DFT results

Q: What does DFT (r2SCAN) give for Ba4YCuW2O12 (P4/mmm)?
A: The shear modulus is 62 GPa and the Young's modulus is 160 GPa.

Task: estimate the DFT (r2SCAN) result for the (100) surface of CaLaPd4Si4 (P4/mmm).
Answer: surface energy 1.34 J/m2

Task: estimate the DFT (r2SCAN) result for LaZrSbO6 (P312).
Answer: density 5.69 g/cm³, energy above competing phases 50 meV/atom and cohesive energy 6.16 eV/atom

Q: What does DFT (PBEsol) give for Zr2Ga3 (Fdd2)?
A: The volume is 17.6 Å³/atom.
As measured, it has a volume of 17.85 Å³/atom (diffraction).

Task: estimate the DFT (r2SCAN) result for C15 CaAl2 (Fd-3m).
Answer: volume 21.1 Å³/atom
In the lab, it shows a volume of 21.49 Å³/atom (diffraction).

Q: What does r2SCAN+rVV10 give for Y4MgGa12 (Im-3m)?
A: The bulk modulus is 77 GPa.

Q: What does DFT (r2SCAN) give for Nb21S8 (I4/m)?
A: The elongation of the equilibrium shape is 1.15, the flatness of the equilibrium shape is 1, the share of the equilibrium shape on its main form of face is 20 %, the mean surface energy of the equilibrium shape is 1.821 J/m², the formation energy of a 5 nm particle is -0.434 eV per atom and the sphericity of the equilibrium shape is 0.96.

Q: What does DFT (r2SCAN) give for Lu2Ir3B6 (Cmmm)?
A: The magnetic moment is 0.00 μB/atom.